Within SevenNet-0 (machine-learned potential), KLaZr2O6 in P4/mmm is found to have a V/N of 14.6 Å^3/atom. Within HISS, Ti3In in Pm-3m is found to have a V/N of 17.8 Å^3/atom. Within DFT-HSE06, Cu4Si2S4TeSe in Cm is found to have a V/N of 19.8 Å^3/atom. TiPd₂ in I4/mmm, no. 139 ([100] axis strained uniaxially by +2%) was studied in DFT (LDA), where its V/N equals 14.4 Å^3/atom. Au₃In in Pmm2, no. 25 was studied in r2SCAN+rVV10+SOC, where its V/N equals 18.2 Å^3/atom. Experimentally, Au3In (Pmmn) has a volume of 17.98 Å³/atom (diffraction). beta′-molybdenum trioxide was studied in DFT-HSE06 (remark: doubtful), where its V/N equals 14.1 Å^3/atom. Experiment gives it a volume of 13.18 Å³/atom (diffraction). Within r2SCAN+SOC, Ag₄Si in Cmmm, no. 65 is found to have a V/N of 17.8 Å^3/atom. BaYAgSe₃ in Cmcm, no. 63 was studied in DFT-PBEsol, where its V/N equals 25.9 Å^3/atom. Experimentally, it has a volume of 26.36 Å³/atom (diffraction). CsTlIn2I4 in P2/m (-0.5% uniaxial strain along [010]) was studied in DFT-PBEsol, where its V/N equals 43.7 Å^3/atom. Within SG4, Ca₂Pt₃Si in R-3m, no. 166 is found to have a V/N of 17.6 Å^3/atom. Within mBEEF, AgAlTe2 in I-42d is found to have a V/N of 30.5 Å^3/atom. As measured, it has a volume of 29.31 Å³/atom (diffraction). MgSc₂Ir in P4/mmm, no. 123 was studied in DFT-HSE06, where its V/N equals 20.7 Å^3/atom. Within r2SCAN+D3(BJ), 3R-tantalum disulfide is found to have a V/N of 19.4 Å^3/atom. Experiment gives TaS2 (Fmm2) a volume of 35.06 Å³/atom (diffraction). Within PET-OMat-S (machine-learned potential), Cu₂CoSiSe₂Te₂ in C2, no. 5 (remark: not the ground state) is found to have a V/N of 23.7 Å^3/atom. Cs3RbS2 in P-4m2 (at 0.5 GPa) was studied in mBEEF, where its V/N equals 43.7 Å^3/atom. Within MS1, TaAuAl in P-62m, no. 189 is found to have a V/N of 16.6 Å^3/atom. A15 trivanadium silicide ([111] axis strained uniaxially by +1.6%) was studied in DFT-r2SCAN, where its V/N equals 12.9 Å^3/atom. When unstrained V3Si (Pm-3n) is measured, the volume is 13.15 Å³/atom (diffraction). Within DFT-r2SCAN, Nb₆Cu₃Ag in Amm2, no. 38 is found to have a V/N of 16.2 Å^3/atom. Within MACE-MPA-0 (machine-learned potential), zirconium digermanide (ZrGe₂) in Cmcm, no. 63 is found to have a V/N of 18.2 Å^3/atom. As measured, it has a volume of 17.78 Å³/atom (diffraction). Within r2SCAN+rVV10, Zr₂Pt₂GaAs in I-42d, no. 122 is found to have a V/N of 19.5 Å^3/atom. Within DFT (LDA), bismuth-I ((11-20) biaxial strain, ε = +0.8%) is found to have a V/N of 34.1 Å^3/atom. When unstrained Bi (R-3m) is measured, the volume is 35.38 Å³/atom (diffraction). Within DFT-HSE06, LiO2 in Immm is found to have a V/N of 9.4 Å^3/atom. Experiment gives LiO2 (Fm-3m) a volume of 8.59 Å³/atom (diffraction). Within PET-MAD-S 1.6 (machine-learned potential), Sn2SiGe5 in Cm (+1% biaxial strain in the (001) plane) is found to have a V/N of 25.7 Å^3/atom. ScPt₂Zn₃ in P6/mmm, no. 191 ((0001) biaxial strain, ε = -0.5%) was studied in HISS, where its V/N equals 16.1 Å^3/atom. Within DFT-PBEsol, In₅N₂AsSb₂ in Cm, no. 8 is found to have a V/N of 24.2 Å^3/atom. Ba₄Sr₂Se₃Te₃ in P-1, no. 2 was studied in DFT-PBEsol, where its V/N equals 36.5 Å^3/atom. Within r2SCAN+rVV10, RuNiZn₂ in P4/mmm, no. 123 is found to have a V/N of 12.3 Å^3/atom. Within TPSS, half-Heusler lithium zinc arsenide is found to have a V/N of 17.3 Å^3/atom. AuCu₂AsTe₄ in I-42m, no. 121 was studied in DFT-r2SCAN, where its V/N equals 27.7 Å^3/atom. Within DFT-PBEsol, Zn₂SnSe₂S₂ in C2, no. 5 is found to have a V/N of 23.4 Å^3/atom. Within PET-OMat-S (machine-learned potential), La4RuZn in Cmmm is found to have a V/N of 35.7 Å^3/atom. Within DFT-HSE06, orthorhombic B19 nitinol is found to have a V/N of 13.4 Å^3/atom. In experiments on TiNi (P21/m), the volume is 13.70 Å³/atom (diffraction).